DFT results

VReF6 [R-3] by r²SCAN+U -> average volume per atom 13.7 A^3/atom
NaMn2SbSe [I4mm] by DFT (r2SCAN) -> average volume per atom 25.8 A^3/atom
Ra2BaPtTe2 [P-3m1] by DFT (r2SCAN) -> average volume per atom 42.1 A^3/atom
CeHg3Cd2Zn [Fmm2] by DFT-PBE -> average volume per atom 23.4 A^3/atom
CoTa6C3S6 [C2/m] by DFT (r2SCAN) -> average volume per atom 15.0 A^3/atom
CsAs [P21/c] by r²SCAN+rVV10 -> average volume per atom 37.3 A^3/atom; vs measured: CsAs (P-62m): volume = 37.44 Å³/atom (diffraction)
SiHBr3 [P63] by HSE06+D3 -> average volume per atom 28.8 A^3/atom
Mn7InO12 [Im-3] by DFT (r2SCAN) -> average volume per atom 10.1 A^3/atom
KMn2O3 [Immm] by r²SCAN+U -> average volume per atom 13.1 A^3/atom
Mg3Zr2N3 [I4/mmm] by DFT (LDA) -> average volume per atom 13.5 A^3/atom
RbZn4AsP2 [P4/mmm] by r²SCAN+rVV10 -> average volume per atom 20.9 A^3/atom
ScSbO4 [I-4m2] by DFT (r2SCAN) -> average volume per atom 13.3 A^3/atom
AgCaCrF6 [P-31c] by r²SCAN+U -> average volume per atom 14.0 A^3/atom
CdZrF6 [Fm-3m] by DFT-PBE -> average volume per atom 19.6 A^3/atom
LiY2Ir3 [P63/mmc] by DFT (r2SCAN) -> average volume per atom 17.4 A^3/atom
YNbN2I2 [C2/m] by r²SCAN+D4 -> average volume per atom 25.3 A^3/atom
Y2NBr3 [C2/m] by r²SCAN+D3 -> average volume per atom 25.6 A^3/atom
FeOsCl8 [Cmcm] by r²SCAN+U+rVV10 -> average volume per atom 25.7 A^3/atom
NaBeH3 [Pna21] by DFT (r2SCAN) -> average volume per atom 10.1 A^3/atom
LiAsTe2 [Cc] by DFT (r2SCAN) -> average volume per atom 27.9 A^3/atom
chalcopyrite LiInTe2 [I-42d] by DFT-PBE -> average volume per atom 34.1 A^3/atom
Li6B5 [P-6m2] by DFT-PBE -> average volume per atom 9.9 A^3/atom
KBe2AsSe [I4mm] by rev-vdW-DF2 -> average volume per atom 19.5 A^3/atom
Si [Im-3m] by DFT (r2SCAN) -> average volume per atom 25.0 A^3/atom; vs measured: Si (Fd-3m): volume = 20.02 Å³/atom (diffraction)